Calculated properties

formula, symmetry, case, theory, volume [Å³/atom], measured
Ir3RuO8, Immm, +3% uniaxial strain along [100], PBEsol, 11, -
Ti3Si5Ge, C2, -1.5% uniaxial strain along [100], PBEsol, 14, -
HfCoGe, Pnma, +1% uniaxial strain along [010], PBEsol, 15, -
Ti5Mo, Amm2, -, r2SCAN, 17, -
Ba2LaTaO6, R-3, -, HSE06, 16, -
Bi2TaAsO8, P2/c, -, r2SCAN, 15, -
NaAs3O4I2, Amm2, at 8 GPa, PBEsol, 15, -
Cd4AgAl3, P4/mmm, -, HSEsol+SOC, 19, -
LaYScAlO6, R3, -1% uniaxial strain along [11-20], r2SCAN+rVV10, 12, -
Sc2Bi2Sb2Te9, Cm, -, PET-OMAD-S+D3(BJ) (machine-learned potential), 30, -
TiFe2Al, P4/mmm, -2.25% biaxial strain in the (100) plane, LDA, 11, -
MgSn2Se3, Immm, -, PBEsol, 25, -
aluminium arsenide, -, -1% biaxial strain in the (001) plane, GFN1-xTB (tight binding), 22, unstrained AlAs (F-43m): volume 22.67 Å³/atom (diffraction)
Y3RuSn3Ge2, P-62m, -, HSE06, 22, -
MnHgF2, C2/m, -, PBEsol, 19, -
MgTa4InC2, P-6m2, -, PBEsol, 15, -
Zr6CSb, R-3, -, HSE06, 21, -
PtLi5, C2/m, -, r2SCAN, 16, -
Fe4CuPd2Ni, P4/mmm, -, PBEsol, 12, -
Fe4Ni3, I4/mmm, -2.4% uniaxial strain along [001], r2SCAN, 11, -
In2Ga3As2Sb3, R3m, +1.6% biaxial strain in the (0001) plane, PET-OMAD-S+D3(BJ) (machine-learned potential), 28, -
TiZrNbN2, R3m, -, PET-OMat-S (machine-learned potential), 13, -
Ti2RuNiBi2, I-42d, -, HSE06, 19, -
tantalum(IV) oxide, I4_1/a, -, MACE-MPA-0 (machine-learned potential), 12, volume 11.31 Å³/atom (diffraction)